Computed values

According to r2SCAN+D3(BJ), NTe2O (space group P-1, no. 2) (remark: without LO-TO splitting) has a highest zone-center phonon frequency of 779 cm-1. According to HSE06+D3, α-krypton difluoride (space group I4/mmm, no. 139) (at 6 GPa) has a lattice constant a of 3.796 Å, a lattice constant c of 6.326 Å, a density of 4.438 g/cm³, a mean distance to the nearest neighbour of 1.868 Å, a shortest distance from Kr to its first shell of neighbours of 1.868 Å and a longest distance from Kr to its first shell of neighbours of 1.868 Å. Measurements on KrF2 (I4/mmm) at ambient pressure find a = 4.179, c = 6.489 Å (single crystal, 148 K, single-crystal X-ray diffraction). Measurements on KrF2 (solid) at ambient pressure find a density of 3.24 g/cm³ (tetragonal, calculated from lattice constants, X-ray). According to r²SCAN, Cd2Zr3O8 (space group C2/m, no. 12) (-0.8% uniaxial strain along [001]) has a lowest optical phonon at the zone centre (negative if imaginary) of 90.08 cm⁻¹, a mean electronic relative permittivity of 4.152 and a long-wavelength refractive index (mean over directions) of 2.038. At the WC level, cadmium selenide (CdSe) (space group P42/mnm, no. 136) shows a volume of 30.0 Å³/atom. Experiment gives CdSe (P63mc) a volume of 28.05 Å³/atom (diffraction). According to rVV10, BiSbAlS4Br (space group Cm, no. 8) (-1.6% biaxial strain in the (001) plane) has a theoretical smallest direct gap of 1.585 eV. At the r²SCAN level, K2SeI4 (space group I4/mmm, no. 139) shows a lowest optical phonon at the zone centre (negative if imaginary) of 31.98 cm⁻¹, a mean electronic relative permittivity of 4.077 and a long-wavelength refractive index (mean over directions) of 2.019. According to HISS, LaCo2Ge2 (space group I4/mmm, no. 139) has a density of states within about 0.2 eV of the Fermi level of 0.244 states/eV per atom. At the r2SCAN+rVV10 level, Mn2AsPSe8 (space group P-1, no. 2) shows a mean distance from P to its 6 nearest neighbours of 2.483 Å. According to r2SCAN-L, In2NSb (space group Pmc21, no. 26) has a formation energy of 0.06 eV/atom. According to GGA-PBEsol, NaCl2 (space group C2/m) has a mean distance from the Na site to its 9 nearest neighbours of 3.120 Å. At the HSE06+D3(BJ) level, BiYO3 (space group R-3, no. 148) shows a lowest optical phonon at the zone centre (negative if imaginary) of 116.0 cm⁻¹. At the GGA-PBEsol level, LaTeO3F (space group P-1, no. 2) shows a mean electron effective mass of 1.79 m_e. At the rVV10 level, HfSn2S5Se (space group Cm, no. 8) (-3% uniaxial strain along [001]) shows a lowest optical phonon at the zone centre (negative if imaginary) of 35.15 cm⁻¹. At the r2SCAN+rVV10 level, CuIn2 (space group P4/mmm, no. 123) shows a formation energy of 0.04 eV/atom. At the HSE level, Ba4Zn (space group I4/m, no. 87) shows a density of states within about 0.2 eV of the Fermi level of 1.014 states/eV per atom. At the SevenNet-l3i5 (machine-learned potential) level, RuIrGeSi (space group Cmmm, no. 65) shows a volume of 14.0 Å³/atom. According to GGA-PBEsol, LaGd2Al3Te6 (space group P1, no. 1) has a longitudinal speed of sound in a polycrystal of 3.950 km/s, a transverse speed of sound in a polycrystal of 2.350 km/s and an elastic Debye temperature of 259.5 K. At the GGA-PBEsol level, GaAl3P3Sb (space group Cm, no. 8) shows a shear modulus (Hill average) of 39.47 GPa, a Young's modulus (Hill average) of 100.5 GPa, a Poisson's ratio (Hill average) of 0.272, a Vickers hardness (empirical estimate) of 5.960 GPa and a longitudinal speed of sound in a polycrystal of 6.096 km/s. At the PET-MAD-S 1.6 (machine-learned potential) level, In5GaP4Sb2 (space group P3m1, no. 156) shows a bulk modulus of 56 GPa. According to GAM, AlGa2NAs2 (space group Imm2) (+2.25% uniaxial strain along [100]) has a volume of 19.6 Å³/atom. According to HSE, CaAg3Au2 (space group Imm2, no. 44) has a theoretical band gap of 0.00 eV. According to HSE, GaB2P3 (space group P3m1, no. 156) (+0.8% biaxial strain in the (0001) plane) has a theoretical smallest direct gap of 2.007 eV, an energy relative to the unstrained cell of 1.646 meV/atom and a mean in-plane stress, positive in tension of 2.404 GPa. According to r²SCAN, Rb2YScS4 (space group P-3m1) has a formation energy of -2.10 eV/atom. According to HSEsol, TiRu2CN2 (space group P-3m1, no. 164) has a volume of 9.4 Å³/atom.